With r²SCAN, we obtain for spinel zirconium(IV) nitride an average volume per atom of 13.6 Å³/atom. Experimentally, Zr3N4 (I-43d) has a volume of 10.94 Å³/atom (diffraction).
With r2SCAN+rVV10, we obtain for Ge2Al2S5 (P-3m1) a formation energy from the elements of -0.75 eV atom⁻¹.
With PBEsol, we obtain for IrPtCo6Si4 (Pm, No. 6) ((001) in-plane biaxial strain of +0.5%) a calculated band gap E_g of 0.00 eV.
Calculations on ZrSeTe (I212121) (-0.5% uniaxial strain along [010]) with M06-2X yield a calculated minimum direct band gap of 4.169 eV and a median energy of optical transitions of 6.874 eV.
Calculations on cubic perovskite LaScO3 (Pm-3m) with PET-OMat-S (machine-learned potential) yield a lowest zone-center optical phonon frequency (negative if imaginary) of -159.6 cm-1.
Calculations on hexagonal ditantalum nitride (P-31m, No. 162) (ε_[1-100] = -1.2%, uniaxial) with HSE12 yield an average volume per atom of 13.1 Å³/atom.
Calculations on β-tellurium dioxide with vdW-DF2 yield an electron effective mass m* of 0.55 m0.
Calculations on stannite Cu2ZnGeTe4 (+1% (110) biaxial strain, out-of-plane dimension fixed) with vdW-DF-cx yield an elastic strain energy of 2.273 meV atom⁻¹ and a half-trace of the in-plane stress tensor (compression negative) of 1.261 GPa.
With r²SCAN, we obtain for MgTe2O5 (C2/c, No. 15) an orientationally averaged effective hole mass (harmonic average) of 3.475 m0.
With PBEsol, we obtain for LaY2Co4Ga2 (C2/m, No. 12) (ε_[001] = +1.5%, uniaxial) a D(E) averaged from about 0.2 eV below to about 0.2 eV above E_F of 0.912 states/eV per atom, a DOS spin polarization near E_F of -9.83 %, a largest local magnetic moment (spin contribution) of 0.460 Bohr magnetons, an elastic strain energy of 0.864 meV atom⁻¹ and a uniaxial stress σ (positive in tension) of 1.105 GPa.
With PBEsol, we obtain for Nb2MoAl12 (Cm, No. 8) (ε_[010] = -0.5%, uniaxial) a D(E) averaged from about 0.4 eV below to about 0.4 eV above E_F of 0.460 states/eV per atom, an elastic strain energy of 0.285 meV atom⁻¹ and a uniaxial stress σ (positive in tension) of -0.939 GPa.
With PET-OMat-S (machine-learned potential), we obtain for NdRu2AsP (I4mm) a Voigt–Reuss–Hill shear modulus of 62.58 GPa, a Hill-averaged Young's modulus of 157.6 GPa, a C11 of 251.9 GPa, a C12 of 111.4 GPa, a C13 of 64.23 GPa and a C33 of 108.8 GPa.
With PBEsol, we obtain for LaAlTeSe (Pm) (-0.75% uniaxial strain along [010]) (remark: doubtful: the gap is so narrow that the bands may be inverted) an electron effective mass m* of 0.39 m0.
With AM05, we obtain for Ge2HgS2Te (P-3m1, No. 164) (under 1.5 GPa) an average volume per atom of 21.4 Å³/atom.
Calculations on AuNa2AsS4 (Pmn2_1, No. 31) with PET-OMat-S (machine-learned potential) yield an average volume per atom of 24.6 Å³/atom.
With PBEsol, we obtain for Mg4Ge3Se5Te2 (R3m, No. 160) an electron effective mass m* of 0.23 m0.